Calculated properties

cubic LiYPtSi (F$\bar{4}$3m) | WC | mean electron effective mass: 0.47 electron masses
Sr2Lu2Cu2Se3S3 (Cm), +1.5% uniaxial strain along [010] | r2SCAN meta-GGA | static dielectric constant: 15
tetragonal MgY$_2$Ag (P4/mmm) | PET-MAD-S 1.6 (machine-learned potential) | shear modulus (Hill average): 23.40 GPa | Young's modulus (Hill average): 60.69 GPa | elastic constant C11: 74.04 GPa | elastic constant C12: 38.56 GPa | elastic constant C13: 42.07 GPa | elastic constant C33: 57.57 GPa
trigonal ScInPbCl$_6$ (P312) | DFT-LDA (remark: doubtful: it relaxed to a cell whose proportions differ from the given one's by over 8%) | mean electron effective mass: 2.60 electron masses
rhombohedral Sn$_2$O$_3$ (R$\bar{3}$) | DFT-LDA (remark: doubtful: it relaxed to a cell whose proportions differ from the given one's by over 8%) | lowest optical phonon at the zone centre (negative if imaginary): 110.3 cm⁻¹
tetragonal Y$_2$RuMg (P4/mmm) | r2SCAN meta-GGA | resistivity times mean free path, ρλ (in the basal plane): 23.35 10⁻¹⁶ Ω m² | resistivity times mean free path, ρλ (along c): 12.44 10⁻¹⁶ Ω m²
wurtzite ZnO, [0001]–[11$\bar{2}$0] shear strain: +4.5% | DFT (PBEsol) | energy relative to the unstrained cell: 2.720 meV/atom | shear stress: 1.631 GPa
stannite Cu2CdGeSe4 (I-42m), -3.6% biaxial strain in the (001) plane | AM05 | volume: 23 Å³ per atom
rhombohedral MnSiO$_3$ (R$\bar{3}$), (0001) in-plane biaxial strain of +0.8% | r2SCAN meta-GGA | volume: 10 Å³ per atom [experiment: unstrained MnSiO3 (P-1): volume 11.60 Å³/atom (diffraction)]
trigonal Ge$_5$Si$_2$C (P3m1), [11$\bar{2}$0] axis strained uniaxially by +1.5% | GFN1-xTB (tight binding) | volume: 21 Å³ per atom
hexagonal BaBr$_2$ (P$\bar{6}$2m), [1$\bar{1}$00] axis strained uniaxially by -3% | DFT (PBEsol) (remark: without LO-TO splitting) | highest zone-center phonon frequency: 145 cm⁻¹
trigonal BaSi$_2$, (11$\bar{2}$0) biaxial strain, ε$_∥$ = -2.25%, ε$_⊥$ = 0 | MACE-MPA-0 (machine-learned potential) | energy relative to the unstrained cell: 10.13 meV/atom | mean in-plane stress, positive in tension: -3.003 GPa